First-principles data

AlBN2, sheet by WC => ionization energy 5.3 eV
tantalum hemicarbide (Ta2C), (10-10) film, thickness t ≈ 8 Å by PBE => work function 3.7 eV
Mo3ReS8 [Pm, no. 6], sheet, layer count 1 by PBE => work function 4.3 eV
ordered Sn0.5Si0.5O2 (001) [P-42_1m, no. 113], 11.9 Å thick by PBE => work function 5.2 eV
KO3Cl, (010) film, about 8 Å thick, with S for the outermost O by HSE06@PBE => calculated smallest direct gap 4.720 eV
Cd2SSe [P3m1] by PBEsol => lattice constant a 4.216 Å, lattice constant c 6.883 Å, density 5.265 g/cm³, mean distance to the nearest neighbour 2.555 Å, shortest distance between two atoms 2.527 Å
GaAl2As2Sb [P3m1, no. 156], neutral missing As atom (next to 1 Al and 3 Ga), 24-atom host supercell, chemical potentials taken from the elemental phases by PBE+D4 (remark: doubtful: it includes the strain energy of another functional's geometry) => formation energy 2.8 eV
molybdenum disulphide (MoS2), neutral S on the Mo site in a sheet, biaxial strain ε_∥ = +1.5%, cell size 36 atoms by PBE => electron affinity 5.0 eV
RuNi [R-3m, no. 166] by PBEsol => density of states within about 0.2 eV of the Fermi level 1.327 states/eV per atom, mean Fermi velocity 3.680 10⁵ m/s
NiFe (100) [C2/m, no. 12], 4.1 Å thick by SevenNet-0 (machine-learned potential) (remark: doubtful) => surface energy 1.7 J/m²
vanadium diantimonide (VSb2) [I4/mcm, no. 140], (101) facet, 8.4 Å thick by LDA (remark: doubtful: it includes the strain energy of another functional's geometry) => surface energy 0.9 J/m²
ordered Ge0.1875Si0.8125 [Cm, no. 8], In substitutional on Si (site 6 of 13), 1 out of 26 by PBEsol (remark: doubtful: it includes the strain energy of another functional's geometry) => substitution energy 1.3 eV
ordered Hf0.5Ti0.5Si2 (110) [F222, no. 22], 8.5 Å thick by MACE-MPA-0 (machine-learned potential) => surface energy 2.0 J/m²
Mo2SSe2Te [P3m1, no. 156], neutral Te on the Se site (site 1 of 2), 24-atom host supercell, chemical potentials taken from the elemental phases by LDA (remark: doubtful: it includes the strain energy of another functional's geometry) => formation energy 0.7 eV
ordered Si0.5Ge0.5 [C2/m, no. 12] by PBE => volume 22 Å³ per atom
molybdenum ditelluride (MoTe2), sheet by HSE06 => ionization energy 5.2 eV
ordered Mg0.5Zn0.5Te [Pmn2_1, no. 31], neutral Zn on the Te site (next to 3 Mg and 1 Zn), 32-atom supercell by PBE => mean outward shift of the defect site's first shell of neighbours 0.191 Å, largest shift of a host atom 1.212 Å
orthorhombic PtSi [Pnma], (010) surface, 7.2 Å film by PET-OMat-S (machine-learned potential) => surface energy 1.4 J/m²
Ti2GaAl [Pmmm], (110) surface, 4.6 Å film by PBE => work function 4.3 eV
ordered HgSe0.75S0.25 [P-43m, no. 215] by WC (remark: doubtful: it includes the strain energy of another functional's geometry) => energy of mixing from HgS and HgSe in the F-43m structure 3.589 meV/atom
ordered ZnS0.2Se0.8 (11-20) [R3m, no. 160], 8.0 Å thick by PBE => electron affinity 3.9 eV
ordered NiGe0.5Si0.5 (100) [P2_1, no. 4], 13.7 Å thick by r2SCAN => density of states within about 0.2 eV of the Fermi level 0.365 states/eV per atom
α-Al2O3 [R-3c], (10-11) surface, 7.9 Å film by PBE => surface energy 2.0 J/m²; vs expt.: Al2O3 (R-3c): mean surface energy = 1 J/m² (from equilibrium with liquid nickel, sessile drop)
yttrium niobate (YNbO4) [P2_1/c, no. 14] by PBE => volume 13 Å³ per atom; vs expt.: YNbO4 (C2/c): volume = 12.22 Å³/atom (diffraction)